First-principles data

1. C10H8BCl2N2 (space group P-1), at 2 GPa: rVV10 V/N 9.8 Å^3/atom [experimental value: C10H8BCl2N2 (P-1) at ambient pressure: volume = 11.18 Å³/atom (100 K, diffraction)]
2. orthorhombic tin monoselenide (space group Pnma): rev-vdW-DF2 lattice parameter a 11.72 angstrom, b-axis length 4.209 angstrom, unit-cell parameter c 4.439 angstrom, ρ 5.999 g/cm³, mean nearest-neighbor separation 2.777 angstrom, closest interatomic contact involving tin 2.777 angstrom [experimental value: a = 11.48, b = 4.15, c = 4.43 Å (orthorhombic Pnma layered, ceramic, 300 K, Pnma setting, XRD, on the paper's own axes), density = 6.18 g/cm³ (theoretical (fully dense) density)]
3. CSe$_{2}$ (carbon diselenide) (space group P$\bar{3}$m1): DFT-LDA average DOS within approximately ±0.4 eV of the Fermi level 0.549 states/eV per atom
4. Au$_{2}$CuSn intermetallic (space group Fm$\bar{3}$m), under 2 GPa: GGA-PBEsol average DOS within approximately ±0.2 eV of the Fermi level 0.264 states/eV per atom, average v$_{F}$ 9.414 10⁵ m/s
5. cadmium strontium oxide CdSr$_{4}$O$_{5}$ (space group C2/m): r²SCAN enthalpy of formation -2.65 eV/atom
6. NaPbMnH6 (space group F-43m): WC elastic tensor component C$_{44}$ 17.70 GPa, largest local magnetic moment (spin contribution) 2.039 μB, Voigt-Reuss-Hill Poisson ratio ν$_{VRH}$ 0.288, longitudinal wave speed c$_{L}$ in a polycrystal 3.494 km/s, polycrystalline transverse sound velocity 1.906 km/s, Debye temperature derived from elastic moduli 289.7 K
7. Ba3Ta2CrO9 (space group P-3m1), -1% uniaxial strain along [0001]: r²SCAN average DOS within approximately ±0.4 eV of the Fermi level 0.140 states/eV per atom, spin polarization near the Fermi level -67.11 %, largest local magnetic moment (spin contribution) 2.313 μB, energy relative to the unstrained structure 1.092 meV/atom, applied uniaxial stress (σ > 0 for tension) -2.675 GPa
8. Sr$_{2}$SiGeH$_{12}$ (space group R$\bar{3}$m): MACE-MPA-0+D3(BJ) (machine-learned potential) V/N 10.3 Å^3/atom
9. Ti$_{4}$ZnRh intermetallic (space group P4/nmm): PET-MAD-S 1.6 (machine-learned potential) V/N 15.7 Å^3/atom
10. AgH$_{2}$OCl (space group Pmma): MACE-MPA-0+D3(BJ) (machine-learned potential) enthalpy of formation -0.89 eV/atom
11. In3Ga2AsSb4 (space group R3m), +1% biaxial strain in the (0001) plane, other dimensions held: WC average DOS within approximately ±0.2 eV of the Fermi level 0.049 states/eV per atom, energy relative to the unstrained structure 2.156 meV/atom, average in-plane stress (σ$_{xx}$ + σ$_{yy}$)/2 (tensile > 0) 1.071 GPa
12. rock-salt gallium(III) nitride (space group Fm$\bar{3}$m), biaxially strained by +0.75% in the (110) plane: r2SCAN+rVV10 calculated band-gap energy 1.04 eV [experimental value: unstrained GaN (hexagonal, P63mc): band gap = 3.4 eV]
13. spinel CdAl2O4 (space group Fd-3m), at 4 GPa: GGA-PBEsol V/N 10.3 Å^3/atom
14. barium zirconium palladium antimonide BaZrPd$_{2}$Sb$_{2}$ (space group P$\bar{3}$m1), (0001)-plane biaxial strain: +3%, cell clamped out of plane: r²SCAN average DOS within approximately ±0.2 eV of the Fermi level 0.462 states/eV per atom, energy relative to the unstrained structure 27.67 meV/atom, average in-plane stress (σ$_{xx}$ + σ$_{yy}$)/2 (tensile > 0) 5.564 GPa
15. YOF (space group P63/mmc): HSE ρ 5.012 g/cm³, mean nearest-neighbor separation 2.262 angstrom, lattice parameter a 3.873 angstrom, unit-cell parameter c 12.64 angstrom, mean distance between the oxygen site and the 4 closest atoms 2.374 angstrom [experimental value: YOF (rhombohedral, R-3m): density = 5.23 g/cm³ (powder, X-ray density, X-ray diffraction)]
16. FePd$_{2}$Au intermetallic (space group R$\bar{3}$m): optPBE-vdW total magnetic moment per atom 0.91 Bohr magnetons per atom
17. NbMn$_{8}$Ru$_{3}$ intermetallic (space group P3m1): PBEsol+DMFT max. long-lived d moment (PM state) 0.488 μB, maximum equal-time d-shell moment 2.094 μB, quasiparticle mass enhancement 1.462
18. Bi$_{2}$OS$_{2}$ (space group P4/nmm): r2SCAN+D3(BJ) enthalpy of formation -0.83 eV/atom
19. Ag$_{2}$Sn intermetallic (space group Cmcm): r2SCAN+SOC calculated band-gap energy 0.00 eV
20. L12 PtNi$_{3}$: WC total magnetic moment per atom 0.58 Bohr magnetons per atom [experimental value: saturation moment per atom = 0.415 μB (Cu3Au type, 0 K, ordered state)]
21. In$_{4}$NAsSb$_{2}$ (space group P3m1): GGA-PBEsol average DOS within approximately ±0.2 eV of the Fermi level 0.225 states/eV per atom
22. TiTa$_{2}$Mo intermetallic (space group Fm$\bar{3}$m): HSE calculated band-gap energy 0.00 eV
23. K$_{3}$AsS$_{4}$ (potassium thioarsenate) (space group I$\bar{4}$2m): GW (G₀W₀@PBEsol) calculated band-gap energy 4.34 eV
24. thallium vanadium fluoride TlVF$_{8}$ (space group Amm2), +2% strain along [001], no Poisson relaxation: HSE calculated smallest valence-to-conduction band gap at the same k-point 4.113 eV, energy relative to the unstrained structure 0.698 meV/atom, applied uniaxial stress (σ > 0 for tension) 1.464 GPa